Simulation summary

Q: What does DFT (PBEsol) give for ZrMoN2 (P-6m2)?
A: The minimum optical phonon frequency ω_min at the Γ point (imaginary modes negative) is 134.3 1/cm, the basal-plane resistivity due to electron-phonon scattering at 300 K is 72.81 μΩ cm, the c-axis resistivity due to electron-phonon scattering at 300 K is 95.97 μΩ cm, the electron-phonon interaction constant lambda is 0.828 and the conduction-electron mean free path at 300 K is 1.988 nm.

Task: estimate the HSE06@PBE result for B1 MgSe.
Answer: computed E_gap 2.73 eV
Experiment gives MgSe (zinc blende, F-43m) a band gap of 4.05 eV (300 K).

Q: What does DFT (PBEsol) give for B1 YSe?
A: The electrical resistivity at 300 K is 29.9 μΩ cm.

Q: What does DFT (PBEsol) give for NaLi3Te2 (Pn-3m)?
A: The harmonic mean of the directional hole effective masses is 0.509 m0, the Hill shear modulus is 13.60 GPa, the isotropic Young's modulus in the Voigt–Reuss–Hill (VRH) scheme is 34.53 GPa, the maximum zone-centre vibrational frequency of the computational cell is 341.6 1/cm, the ΔH_mix relative to Li2Te (Fm-3m) and Na2Te (Fm-3m) is 48.26 meV atom⁻¹ and the Poisson's ratio νH in the Hill approximation is 0.270.

Q: What does PET-OMAD-S (machine-learned potential) give for Rh3Ni (P-6m2)?
A: The Hill shear modulus is 114.2 GPa, the isotropic Young's modulus in the Voigt–Reuss–Hill (VRH) scheme is 300.8 GPa, the C11 is 468.6 GPa, the C12 is 168.7 GPa, the C13 is 188.1 GPa and the C33 is 428.3 GPa.

Q: What does r2SCAN meta-GGA give for HfAl3 (Pm-3m) (on the lattice of HfIr3)?
A: The electron-phonon interaction constant lambda is 0.311 and the conduction-electron mean free path at 300 K is 14.71 nm.

Q: What does DFT (PBE) give for TiVC2 (P4/mmm)?
A: The ΔHf is -0.67 eV per atom.

Q: What does PBE+D3(BJ) give for Na2HgO2 (I4/mmm) (-1.5% biaxial strain in the (001) plane) (remark: doubtful)?
A: The me* is 0.55 m0.

Task: estimate the DFT (PBEsol) result for TaIr2Al (P4/mmm).
Answer: crystallographic density Dx 16.98 g/cc, ⟨dNN⟩ 2.636 angstrom, unit-cell edge length a 2.882 angstrom, lattice parameter c 6.974 angstrom and avg. NN distance at the Ir site (14 neighbors) 2.856 angstrom

Q: What does PET-OMat-S (machine-learned potential) give for AlBN2 (P3m1) (-2.25% uniaxial strain along [1-100])?
A: The average volume per atom is 8.3 Å³ per atom.

Task: estimate the Stillinger-Weber (force field) result for zinc-blende ZnS (F-43m) (at 7.5 GPa).
Answer: average volume per atom 18.6 Å³ per atom
Experiment gives ZnS (F-43m) at ambient pressure a volume of 19.09 Å³/atom (diffraction).

Task: estimate the DFT (PBEsol) result for KSn (Cmcm).
Answer: average volume per atom 39.8 Å³ per atom
Measurements on KSn (I41/acd) find a volume of 37.84 Å³/atom (diffraction).

Q: What does DFT-LDA give for half-Heusler ScNiSb (F-43m)?
A: The average volume per atom is 17.6 Å³ per atom.

Task: estimate the DFT (PBE) result for Au (Fm-3m) (at 6 GPa).
Answer: bulk modulus 175 GPa
As measured, Au (Fm-3m) at ambient pressure has a bulk modulus of 172.5 GPa (single crystal, 300 K, ultrasonic pulse-echo).

Task: estimate the r2SCAN meta-GGA result for hcp Cd (P63/mmc).
Answer: average volume per atom 21.8 Å³ per atom
In the lab, it shows a volume of 21.59 Å³/atom (diffraction).

Task: estimate the DFT (PBEsol) result for HgAl2Te4 (I-4).
Answer: C33 45.73 GPa, C44 25.14 GPa, Poisson's ratio νH in the Hill approximation 0.260, longitudinal acoustic velocity (polycrystalline average) 3.059 km/s, vt (polycrystal) 1.742 km/s and elastic Debye temperature θD 182.2 K

Task: estimate the HSE06@PBE result for PbSnSe2 (R-3m) (remark: doubtful: the step to a band edge, which was taken from another method's bands, may not hold here).
Answer: computed E_gap 0.00 eV

Q: What does DFT (PBEsol) give for c-BAs?
A: The crystallographic density Dx is 5.212 g/cc, the ⟨dNN⟩ is 2.070 angstrom, the unit-cell edge length a is 4.781 angstrom and the avg. NN distance at the As site (4 neighbors) is 2.070 angstrom.
Experimentally, BAs (F-43m) has a density of 5.22 g/cm³ and a = 4.778 Å (cubic).

Q: What does r2SCAN meta-GGA give for Na3As-type Na3Sb?
A: The average volume per atom is 29.0 Å³ per atom.
When it is measured, the volume is 29.48 Å³/atom (diffraction).

Task: estimate the DFT (PBEsol) result for GaAlN2 (Pmc2_1).
Answer: me* 0.25 m0

Task: estimate the DFT (PBEsol) result for LaRh2Si2 (I4/mmm).
Answer: bulk modulus 144 GPa

Task: estimate the DFT (PBEsol) result for famatinite-type InGa3P4.
Answer: C13 58.14 GPa, C33 121.3 GPa, C44 59.72 GPa, Poisson's ratio νH in the Hill approximation 0.255, estimated Vickers hardness (empirical correlation) 7.019 GPa and longitudinal acoustic velocity (polycrystalline average) 5.692 km/s

Q: What does DFT (PBE) give for rock-salt CaO?
A: The computed direct band gap is 3.939 eV.
In experiments on it, the smallest direct gap is 6.88 eV (NaCl type, single crystal, 2 K, direct gap at X point).

Q: What does DFT-LDA give for half-Heusler HfPtGe?
A: The me* is 1.02 m0.

Task: estimate the DFT (PBE) result for TaWVRu (F-43m).
Answer: N(E) within ~0.2 eV of EF 0.588 states/eV per atom and average Fermi velocity 3.051 10⁵ m/s

Q: What does DFT (PBEsol) give for rock-salt LaAs (Fm-3m)?
A: The crystallographic density Dx is 6.225 g/cc, the ⟨dNN⟩ is 3.055 angstrom, the unit-cell edge length a is 6.110 angstrom and the avg. NN distance at the As site (6 neighbors) is 3.055 angstrom.
Experimentally, it has a = 6.13 Å (NaCl type (B1)).

Task: estimate the DFT (PBE) result for beta-Li3Sb (+1.6% uniaxial strain along [110]).
Answer: average volume per atom 17.8 Å³ per atom
Experimentally, unstrained Li3Sb (Fm-3m) has a volume of 17.75 Å³/atom (diffraction).

Q: What does AM05 give for Sc4Cu3Au (Im-3m)?
A: The N(E) within ~0.4 eV of EF is 0.810 states/eV per atom.

Q: What does DFT (PBEsol) give for face-centered tetragonal In (+1% uniaxial strain along [100]) (remark: doubtful)?
A: The strain-induced change in total energy is -0.328 meV atom⁻¹.

Task: estimate the RPBE result for GaBPSb (P3m1).
Answer: average volume per atom 20.1 Å³ per atom

Q: What does DFT (PBEsol) give for VCoSi (F-43m)?
A: The ΔHf is -0.60 eV per atom.

Task: estimate the r2SCAN meta-GGA result for Li5Zr2 (R-3m).
Answer: ΔHf 0.39 eV per atom